Computed values

- K2LiGaF6 (Fm-3m), Zn substituting for Ga, 1 in 4: r2SCAN net spin magnetisation per cell 1 μ_B, largest on-site spin moment 0.266 μ_B
- PtZn3(100) surface (Pmmn), 4.4 Å film: r2SCAN+SOC workfunction 4.48 eV
- Pd2Al (Pnma), (001) surface, 15.6 Å film: PET-OMAD-S (machine-learned potential) E_surf 1.83 J/m²
- YNiGe2(001) surface (Cmcm), 4.1 Å film: HSE03 (remark: doubtful: it includes the strain energy of another functional's geometry) E_surf 1.24 J/m²
- Na2CdSnS4(100) surface (I-4), 16.1 Å film: r2SCAN electron affinity (EA) 3.96 eV
- NiTa2O6 (P42/mnm): LDA largest on-site spin moment 1.536 μ_B [experiment: ordered moment = 1.93 μB (for Ni, at 2 K, by neutron diffraction, on a powder)]
- Ba6PtS5(010) surface (C2/m), 20.1 Å film: SCAN+rVV10 electron affinity (EA) 2.10 eV
- AgAuS2(010) surface (C2/m), 3.6 Å film: PBEsol computed energy gap 0.00 eV
- Cs2MgSnTe4 (I-42m): r2SCAN lattice constant a 9.282 Å, unit-cell edge length c 7.491 Å
- TaNb3Ni4Si4 (Pm): r2SCAN electronic density of states near the Fermi level (within about 0.4 eV) 0.575 states/eV per atom, isotropic shear modulus μ (Hill approximation) 105.5 GPa, VRH Young's modulus 273.7 GPa, mixing energy relative to NbNiSi and TaNiSi in the Pnma structure -0.652 meV atom⁻¹, Poisson's ratio from the Hill-averaged bulk and shear moduli 0.298, isotropic aggregate V_P 6.616 km s⁻¹
- Cs2Pt3Se4 (Fmmm), Br substituting for Se, 1 in 16: vdW-DF-cx net spin magnetisation per cell 0.999 μ_B, largest on-site spin moment 0.187 μ_B
- Cu2CdSiS2Se2 (Fmm2): r2SCAN formation energy per atom -0.56 eV per atom